KNbO3 [Pm-3m], -1.6% uniaxial strain parallel to [111] by rev-vdW-DF2 (remark: doubtful) -> orientationally averaged effective hole mass (harmonic average) 1.472 m0
ordered LiTa0.5Nb0.5O3 [R3] by GGA-PBEsol -> a-axis lattice constant 5.138 Å, cell length c 13.79 Å, ρ 6.062 g/cm³, avg. NN distance rNN 1.932 Å, shortest center-to-vertex distance in the O coordination polyhedron 1.898 Å, longest O–X distance (X = first-shell neighbor) 2.277 Å
Cr6BSnSi [P-6] by GGA-PBEsol -> mean density of states in a window of roughly ±0.2 eV centred on EF 0.892 states/eV per atom
SrRuO3 [I4/mcm] by LDA -> magnetic moment 0.28 μ_B/atom [expt.: SrRuO3 (orthorhombic perovskite, Pnma): saturation moment per atom = 0.32 μB (single crystal, magnetization)]
trigonal Se [P3221], +1% uniaxial strain parallel to [0001] by r2SCAN+rVV10 (remark: doubtful: it relaxed to a cell whose proportions differ from the given one's by over 8%) -> volume 26.8 Å³ per atom [expt.: unstrained Se (P3121): volume = 26.10 Å³/atom (diffraction)]
ZnSnO2 [P4/nmm] by PBEsol+D3(BJ) (remark: doubtful: it includes the strain energy of another functional's geometry) -> enthalpy of formation -1.27 eV per atom
Al2NP [P-6m2] by r²SCAN -> orientationally averaged effective hole mass (harmonic average) 1.196 m0
TiPtAl2 [Fm-3m] by GGA-PBEsol -> C12 129.9 GPa, C44 84.67 GPa, maximum site-projected spin moment 1.290 μ_B, νH 0.329, longitudinal sound velocity vl (polycrystalline) 5.260 km/s, transverse sound velocity vt of the polycrystalline aggregate 2.653 km/s
TiSiO4 [Cmmm], ε_biax = +1% in the (001) plane by GGA-PBEsol -> volume 9.3 Å³ per atom
ordered MgS0.5Se0.5 [P-4m2] by MS2 -> computed min. direct gap 3.469 eV
RbMgF3 [Pm-3m], at the lattice parameters of KMgF3 by GGA-PBEsol -> computed band gap 7.56 eV
Ni2NBr [P-6m2], under 10 GPa by HSE -> maximum site-projected spin moment 1.556 μ_B
TiPtSi4 [Amm2] by GGA-PBE -> mean density of states in a window of roughly ±0.2 eV centred on EF 0.515 states/eV per atom
Rb2MnSe2 [Ibam], shear strain of +3.6% between the [010] and [100] directions by PET-OMat-S (machine-learned potential) -> strain energy 1.064 meV/atom, stress in shear 0.273 GPa
YSc2InN4 [I4/mmm] by GGA-PBEsol -> lowest optical phonon frequency at Γ (imaginary shown as negative) 115.9 1/cm
ordered K0.5Li0.5HS [P-4m2], under 8 GPa by GGA-PBEsol -> computed min. direct gap 2.538 eV
CuCoAl [Pmmm], at the lattice parameters of CuRhAl by r²SCAN -> magnetic moment 0.18 μ_B/atom
Fe4PtNi3 [C2/m], ε_biax = +0.5% in the (001) plane by EAM (force field) -> volume 11.5 Å³ per atom
In2ScGa2AlN6 [Cm], +1% uniaxial strain parallel to [001] by GGA-PBEsol -> orientationally averaged effective hole mass (harmonic average) 1.147 m0, strain energy 0.713 meV/atom, applied uniaxial stress (σ > 0 for tension) 1.821 GPa
MnFe2Co2Ni7 [Amm2], (001) plane strained biaxially by -3.6%, remaining dimensions unchanged by GGA-PBEsol -> mean density of states in a window of roughly ±0.4 eV centred on EF 0.940 states/eV per atom, spin polarization near the Fermi level -14.96 %, maximum site-projected spin moment 2.752 μ_B, strain energy 51.54 meV/atom, mean in-plane stress (negative in compression) -23.45 GPa
LiAlSn2As4 [I-4], under 3 GPa by GGA-PBE -> volume 24.9 Å³ per atom
SC16 GaAs [Pa-3] by LDA (remark: doubtful) -> ρ 5.874 g/cm³ [expt.: GaAs (cubic, F-43m): density = 5.3 g/cm³ (single crystal)]
θ-Ni2Si [P63/mmc] by GFN1-xTB (tight binding) -> volume 12.7 Å³ per atom [expt.: volume = 10.51 Å³/atom (diffraction)]
SrNi2Ta2O7 [I4/mmm] by PBE+U -> a-axis lattice constant 3.978 Å, cell length c 19.25 Å